Ru3SiGe4 in P3m1 by r2SCAN => E_form 0.10 eV atom⁻¹
CdO in Fm-3m by MACE-MPA-0 (machine-learned potential) => volume per atom 13.6 Å^3/atom; vs lab value: volume = 12.94 Å³/atom (diffraction)
BaScInSi2 in Cmmm by PET-OMat-S (machine-learned potential) => lowest zone-center optical phonon frequency (negative if imaginary) 20.75 cm^-1
AsTaO4 in Cmmm by PBE => volume per atom 12.5 Å^3/atom
CuCrO₂ in C2/m by PBE => ρ 5.551 g/cm³, mean nearest-neighbour distance 1.894 Å, lattice parameter along the a axis 5.081 Å, b lattice parameter 3.009 Å, lattice constant c 6.000 Å, lattice angle β of the conventional cell 105.8 degrees
Ga₃Li in Pm-3m by PBEsol => density of states within about 0.2 eV of the Fermi energy 0.343 states/eV per atom
RbAu₃Se₂ in P-3m1, (0001) in-plane biaxial strain of +2.4% by HSE06@PBE => calculated electronic band gap 1.95 eV
SnSi3O8 in P2/m, -0.75% uniaxial strain along [001] by PBEsol => volume per atom 8.9 Å^3/atom
AgZn₂InS₄ in I-42m by SevenNet-0 (machine-learned potential) => E_form -0.61 eV atom⁻¹
CoCu in P3m1, (0001) in-plane biaxial strain of +1% by AM05 => density of states within about 0.2 eV of the Fermi energy 0.846 states/eV per atom, spin polarization near the Fermi level -59.68 %, maximum atom-resolved spin moment 1.654 μB
TaNbO₅ in I4mm by PW91 => calculated smallest valence-to-conduction band gap at the same k-point 1.339 eV
Mg₂TiGeO₆ in R3 by SevenNet-l3i5+D3(BJ) (machine-learned potential) => lowest zone-center optical phonon frequency (negative if imaginary) 187.0 cm^-1
GaAl₂B₃N₆ in P3m1, +3% [11-20]/[1-100] shear strain by r2SCAN => calculated smallest valence-to-conduction band gap at the same k-point 4.092 eV
AgGaS₂ in Pmn2₁ by LDA => density of states within about 0.4 eV of the Fermi energy 0.064 states/eV per atom
BaTiO₂S in P4/mmm by RPBE => volume per atom 16.9 Å^3/atom
Pb₇S₄Se₃ in R-3m, ordered R-3m structure with 43% unlike-atom pairs by PBE => E_form -0.63 eV atom⁻¹
Si₄GeC₃ in P-43m, (001) in-plane biaxial strain of -2% by PBE => density of states within about 0.2 eV of the Fermi energy 0.117 states/eV per atom, elastic strain energy 9.515 meV atom⁻¹, average in-plane stress (tensile positive) -6.148 GPa
Nd₂CuO₄ in I4/mmm, (001) in-plane biaxial strain of -0.75% by CHGNet 0.3.0 (machine-learned potential) => elastic strain energy 1.401 meV atom⁻¹, average in-plane stress (tensile positive) -2.242 GPa
HfZrTa₂O₈ in Pm, under uniaxial strain of -4.5% in the [100] direction by PBEsol => volume per atom 10.7 Å^3/atom
LiAg₂Ge in Fm-3m, with the lattice vectors of LiPd₂Ge by PBEsol => single-crystal elastic constant C44 92.17 GPa, ν (Hill average) 0.372
PtNiSi₂ in Pmc2₁ by PBE => volume per atom 13.8 Å^3/atom
CaZrO₃ in P4mm by PBE (remark: doubtful) => directionally averaged hole effective mass (harmonic mean) 1.662 m0
TiWN in P3m1 by PBEsol => lattice parameter along the a axis 2.981 Å, lattice constant c 4.656 Å, ρ 11.39 g/cm³, mean nearest-neighbour distance 2.075 Å
CdInAlO₄ in R3m by SevenNet-l3i5 (machine-learned potential) (remark: without LO-TO splitting) => highest phonon wavenumber at q = 0 (without LO–TO splitting) 653 cm^-1